Within PET-OMat-S (machine-learned potential), Al$_{3}$Ni$_{2}$Co$_{2}$ (space group R$\bar{3}$m) (+1.2% equibiaxial strain in (0001)) is found to have a volume of 12.6 Å3/atom.
In$_{3}$Mg$_{5}$ (space group P3m1) was studied in DFT (PBEsol), where its volume equals 23.2 Å3/atom.
Within PBEsol+SOC, B1 lanthanum nitride (+2% equibiaxial strain in (001)) is found to have a volume of 18.5 Å3/atom. Measurements on unstrained LaN (Fm-3m) find a volume of 18.30 Å³/atom (diffraction).
zinc-blende SiGe (space group F-43m) (-0.5% biaxial strain in the (001) plane) was studied in GFN1-xTB (tight binding), where its volume equals 23.0 Å3/atom.